{"formula": "C3H6Cl6Si3", "sg": "P-1", "case": "at 1 GPa", "xc": "rVV10", "hole mass (harmonic mean over directions) [m_e]": 2.655}
{"formula": "In5C3N", "sg": "P63mc", "xc": "GGA-PBEsol", "formation energy [eV/atom]": 0.78}
{"formula": "Fr2PdF5", "sg": "P4/mmm", "case": "(001) plane strained biaxially by -1%", "xc": "r²SCAN", "strain normal to the (001) plane [%]": 0.347}
{"formula": "FeGaO4", "sg": "I41md", "case": "(001) plane strained biaxially by +0.8%", "xc": "HSE12s", "calculated band gap [eV]": 0.00}
{"formula": "AuCuBi2O2Se2", "sg": "P-4m2", "xc": "LAK", "calculated smallest direct gap [eV]": 0.694}
{"formula": "La4FeCuCo2Ge8", "sg": "Cm", "xc": "optB88-vdW", "density of states within about 0.4 eV of the Fermi level [states/eV per atom]": 0.593}
{"formula": "In8Bi2AsP3", "sg": "Pm", "xc": "r2SCAN+rVV10", "formation energy [eV/atom]": -0.10}
{"formula": "rutile CuF2", "sg": "P42/mnm", "xc": "PBEsol+SOC", "remark": "not the ground state", "density of states within about 0.2 eV of the Fermi level [states/eV per atom]": 0.643, "largest spin moment on one atom [μB]": 0.568, "largest orbital moment on one atom, in size [μB]": 0.107, "experimental value": "CuF2 (monoclinic distorted rutile, P21/c): ordered moment = 0.75 μB (for Cu, neutron powder diffraction)"}
{"formula": "WNiCoCu", "sg": "F-43m", "xc": "r²SCAN", "remark": "doubtful", "density of states within about 0.2 eV of the Fermi level [states/eV per atom]": 0.343, "largest spin moment on one atom [μB]": 1.465}
{"formula": "C16H28CuN2O2", "sg": "C2/c", "case": "-0.75% biaxial strain in the (100) plane", "xc": "r2SCAN+D4", "volume [Å³/atom]": 8.6, "experimental value": "unstrained C16H28CuN2O2 (C2/c): volume = 9.14 Å³/atom (173 K, diffraction)"}
{"formula": "C8H22N2O20", "sg": "P-1", "xc": "r2SCAN+D3(BJ)", "remark": "doubtful", "mean electron effective mass [m_e]": 6.50}
{"formula": "Ni3Au3Ga2", "sg": "Pmmm", "xc": "r²SCAN", "elastic Debye temperature [K]": 249.8}
{"formula": "CaPb3Ge2O8", "sg": "C2", "case": "uniaxially strained by -0.5% along [010]", "xc": "DD-r2SCANH", "calculated band gap [eV]": 4.83}
{"formula": "RuO4", "sg": "C2/c", "case": "pressurized to 2 GPa", "xc": "PET-OMat-S+D3(BJ) (machine-learned potential)", "volume [Å³/atom]": 14.1}
{"formula": "LaCoH5", "sg": "Immm", "xc": "PET-OMat-S (machine-learned potential)", "shear modulus (Hill average) [GPa]": 48.88, "Young's modulus (Hill average) [GPa]": 121.2, "Poisson's ratio (Hill average)": 0.240, "longitudinal speed of sound in a polycrystal [km/s]": 5.121, "transverse speed of sound in a polycrystal [km/s]": 2.995, "elastic Debye temperature [K]": 478.4}
{"formula": "Nb2O5", "sg": "P-1", "case": "pressurized to 16 GPa", "xc": "QSGW", "calculated smallest direct gap [eV]": 4.333, "experimental value": "Nb2O5 (orthorhombic, Pbam) at ambient pressure: band gap = 3.5 eV"}
{"formula": "SnSi4", "sg": "I-4m2", "case": "(001) plane strained biaxially by +2%", "xc": "GGA-PBEsol", "energy relative to the unstrained cell [meV/atom]": 7.409, "mean in-plane stress, positive in tension [GPa]": 2.566}
{"formula": "Ga2Al3BN6", "sg": "R3", "xc": "SCAN+rVV10", "mean electron effective mass [m_e]": 0.28}
{"formula": "Cu3AsS3Se", "sg": "Cm", "xc": "MS-PBEl", "calculated band gap [eV]": 0.00}
{"formula": "YPt2B2C", "sg": "I4/mmm", "xc": "GGA-PBEsol", "volume [Å³/atom]": 12.6}
{"formula": "CaSnBi2O8", "sg": "Cmmm", "xc": "SevenNet-l3i5+D3(BJ) (machine-learned potential)", "shear modulus (Hill average) [GPa]": 51.89, "Young's modulus (Hill average) [GPa]": 136.4, "Poisson's ratio (Hill average)": 0.314, "longitudinal speed of sound in a polycrystal [km/s]": 5.230, "transverse speed of sound in a polycrystal [km/s]": 2.722, "elastic Debye temperature [K]": 376.9}
{"formula": "MoPO4", "sg": "Cmcm", "case": "at 15 GPa", "xc": "MACE-MPA-0 (machine-learned potential)", "remark": "not the ground state", "bulk modulus [GPa]": 173}
{"formula": "Cs3NbO4", "sg": "Imm2", "xc": "LDA+U", "mean electron effective mass [m_e]": 0.52}
{"formula": "Ga3BP4", "sg": "Amm2", "xc": "HSE", "calculated smallest direct gap [eV]": 1.625}